Computed values

Formula & System & Theory & Mean atomic volume [Å³/atom] & observed \\
\hline
zinc-blende BN & at 20 GPa & PET-OMAD-S (machine-learned potential) & 5.6 & BN (F-43m) at ambient pressure: volume = 5.91 Å³/atom (diffraction) \\